compound  symmetry  case  method  remark  result  measured
Mn2PtNi  Pmmm, No. 47  -  PBEsol  -  calculated band gap 0.0 eV  -
fcc lanthanum  -  -  PBEsol  -  volume 34 Å³ per atom  volume 37.30 Å³/atom (diffraction)
Pb3SnTi2O9  Cmmm  -  PBEsol  -  volume 13 Å³ per atom  -
Al4Sb3P  P-43m, No. 215  -  r2SCAN+D3(BJ)  -  calculated band gap 1.2 eV  -
KScTi2O6  Amm2, No. 38  under an applied pressure of 10 GPa  MACE-MPA-0 (machine-learned potential)  -  volume 11 Å³ per atom  -
Ga2TeSe  P-3m1  -3.6% uniaxial strain along [0001]  MACE-MPA-0+D3(BJ) (machine-learned potential)  -  volume 26 Å³ per atom  -
cubic silicon nitride  -  biaxially strained by +0.8% in the (110) plane  r2SCAN+D3(BJ)  -  mean electron mass 0.38 electron masses  Si3N4 (amorphous): electron mass 0.5 m_e (film, approximate value)
PbLaNi2S6  Fm-3m, No. 225  -  r2SCAN  -  volume 19 Å³ per atom  -
HfTaSi2  R-3m, No. 166  uniaxially strained by +2% along [11-20]  PBE  -  calculated band gap 0.0 eV  -
Mg2ZnO3  P3m1, No. 156  biaxially strained by -2.4% in the (0001) plane  rigid-ion Morse (force field)  -  energy relative to the unstrained cell 6.870 meV/atom; mean in-plane stress, positive in tension -4.082 GPa  -
cubic diamond (carbon)  -  biaxially strained by +1% in the (111) plane, cell otherwise fixed  r2SCAN+D3(BJ)  without LO-TO splitting  top optical phonon 1324 cm⁻¹  unstrained C (diamond, Fd-3m): highest zone-centre phonon 1332 cm⁻¹ (single crystal, Raman)
WMoO4  Cm, No. 8  under an applied pressure of 3 GPa  PBE0@PBE  -  calculated smallest direct gap 2.781 eV  -